First-principles data

PBE run on barium nitride hydride (R-3m, rhombohedral) finished: average volume per atom = 24.2 Å3/atom [lab value: volume 23.97 Å³/atom (293 K, diffraction)]
HSE06 run on CaSm2BeO5 (Pnma) finished: average volume per atom = 11.6 Å3/atom